Simulation summary

Within DFT (LDA), rhombohedral CdHgTe$_2$ in R3m is found to have a volume per atom of 33.5 A^3/atom.
Within revPBE, a silver substitutional on palladium (AgPd) in monoclinic Pd$_2$Al$_3$ in C2/m (1-in-12 doping, with -1.5% equibiaxial strain parallel to (11$\bar{2}$0)) is found to have an electronic DOS in a window of about ±0.4 eV centered on the Fermi energy of 0.243 states/eV per atom.
Within DFT-PBE, cubic Ni$_3$In in Pm$\bar{3}$m is found to have a lattice parameter a of 3.744 Å, a ρ$_{calc}$ of 9.201 g cm⁻³, a ⟨d$_{NN}$⟩ of 2.648 Å and a minimum interatomic distance of 2.648 Å. Experiment gives Ni3In (Pm-3m) a = 3.75 Å (powder).
Within DFT-PBE, the (110) facet of diamond (carbon) (6.3-Å-thick slab passivated with hydrogen) is found to have an ionization potential (IP) of 3.31 eV.
Within DFT (LDA), the (0001) surface of Rh2O3 in R-3c (9.3 Å film) is found to have a CBM depth below vacuum of 4.75 eV.
Within r²SCAN+D3(BJ), an antimony substitutional on germanium (SbGe) (site 1 of 7) in monoclinic SnGe$_7$C$_4$ in Cm (1 in every 21 substituted) (remark: doubtful: it includes the strain energy of another functional's geometry) is found to have a substitution energy E$_{sub}$ of 1.01 eV.
Within PBE+D3(BJ), monoclinic Bi$_3$SbTe$_6$ in Cm is found to have a mean spacing of neighbouring layers of 10.06 Å.
Within DFT-r2SCAN, tetragonal IrGa$_3$ in P4$_2$/mnm (remark: doubtful: it includes the strain energy of another functional's geometry) is found to have an enthalpy of formation of -0.37 eV/atom. When IrGa3 (P42/mnm) is measured, the formation enthalpy is -165 kJ/mol (298 K, direct synthesis calorimetry).
Within DFT-PBEsol, cubic ZrOSe in P2$_1$3 is found to have a volume per atom of 16.2 A^3/atom.
orthorhombic EuPtAl$_3$ in Fmm2 was studied in PBEsol+U, where its computed E$_g$ equals 0.00 eV.
The (010) facet of orthorhombic Sr$_2$CuO$_3$ (distrontium cuprate) in Immm (3.9 Å slab) was studied in DFT-PBE (remark: doubtful: it includes the strain energy of another functional's geometry), where its surface energy γ equals 0.89 J m⁻².
Sb substituting for S (site 1 of 4) in Nb2WMoS8 in P-6m2 (1 in 24) was studied in rev-vdW-DF2, where its substitution energy E$_{sub}$ equals 2.26 eV.
InGaAlAs3 in Imm2 was studied in PET-OMAD-S+D3(BJ) (machine-learned potential) (remark: without LO-TO splitting), where its maximum zone-center phonon frequency (no LO-TO splitting) equals 364 cm-1.
Within DFT-PBE, monoclinic RuNiGeSi in P2$_1$ is found to have a volume per atom of 13.1 A^3/atom.
Within DFT-PBE, the (010) surface of Sc2TiSiO7 in Cm (8.7 Å film) is found to have a computed E$_g$ of 3.90 eV.
Within DFT-PBE, hexagonal WMoN$_2$ in P6$_3$/mmc is found to have a minimum optical phonon frequency ω$_{min}$ at the Γ point (imaginary modes negative) of 95.73 cm-1.
Within DFT-PBE, a germanium substitutional on aluminum (GeAl) in rhombohedral GaAlNP in R3m (1 in every 7 substituted) is found to have a substitution energy E$_{sub}$ of 1.08 eV.
Within optB88-vdW, monoclinic Hf$_3$MoN$_2$ in C2 is found to have an electronic DOS in a window of about ±0.4 eV centered on the Fermi energy of 0.515 states/eV per atom.
monoclinic GeSiN$_2$O (001) in P2$_1$ (4.8 Å slab) was studied in DFT-PBE, where its computed E$_g$ equals 2.51 eV.
Within DFT-PBE, a tellurium substitutional on antimony (TeSb) (next to 3 Ga and 1 In) in trigonal InGa$_2$Sb$_3$ in P3m1 (1 in every 12 substituted) is found to have a lattice parameter a of 4.534 Å, a unit cell dimension c of 11.03 Å, a mean dopant–neighbour distance over the 4 closest atoms of 2.882 Å and a ΔV/V (per-atom volumes) of 1.581 %.
The (010) surface of FeB-type LaSi in Pnma (7.9 Å film) was studied in PBE+D3(BJ), where its work function φ equals 2.88 eV.
A film with its surfaces parallel to the (110) planes of CoFe (approximately 10 Å thick) was studied in DFT-PBE, where its magnetic moment equals 2.23 μ_B/atom.
Within PET-OMat-S (machine-learned potential), rhombohedral Cd$_5$S$_3$SeTe in R3m is found to have a Voigt–Reuss–Hill shear modulus of 15.60 GPa, a Young's modulus (Voigt–Reuss–Hill average) of 42.09 GPa, a second-order elastic constant C$_{11}$ of 70.39 GPa, a second-order elastic constant C$_{12}$ of 34.41 GPa, a second-order elastic constant C$_{13}$ of 31.94 GPa and a second-order elastic constant C$_{33}$ of 79.79 GPa.
A neutral Ge-on-N antisite (next to 3 Ge and 1 Sn) in SnGe5N8 in F-43m (28-atom cell) was studied in DFT-PBE, where its computed E$_{gap}$ (HOMO-LUMO) equals 0.000 eV.
Within DFT-PBEsol, cubic Ge$_3$N$_4$ (germanium nitride) in I$\bar{4}$3d is found to have a lattice parameter a of 6.838 Å.
Within DFT-r2SCAN, BC8 silicon (110) (7.0-Å-thick slab passivated with hydrogen) is found to have an ionization potential (IP) of 4.85 eV.
L12 Au$_3$Ag (111) in Pm$\bar{3}$m (4.7 Å slab) was studied in AM05 (remark: doubtful: it includes the strain energy of another functional's geometry), where its surface energy γ equals 1.15 J m⁻².
Within DFT-PBE, rhombohedral Cd$_2$SSe (11$\bar{2}$0) in R$\bar{3}$m (7.8 Å slab) (remark: doubtful: it includes the strain energy of another functional's geometry) is found to have a surface energy γ of 0.42 J m⁻².
In substituting for Sn (site 1 of 6) in AuCuSn2 in P3m1 (16.7% In) was studied in DFT-PBE, where its electronic DOS in a window of about ±0.4 eV centered on the Fermi energy equals 0.354 states/eV per atom.
Within DFT-r2SCAN, monoclinic GaAlSbAs in Cm is found to have a CBM effective mass of 0.15 m₀.
Within DFT-HSE06, a neutral N interstitial in Al2NP in R3m (28-atom cell) (remark: doubtful) is found to have a total spin magnetic moment of the cell of 0.000 μ_B and a largest atomic spin magnetic moment of 0.000 μ_B.
Within DFT-PBEsol, tetragonal ZrTiO$_4$ (zirconium titanate) in I$\bar{4}$m2 (biaxially strained by -1% in the (001) plane) is found to have a lattice parameter a of 3.848 Å and a unit cell dimension c of 10.29 Å.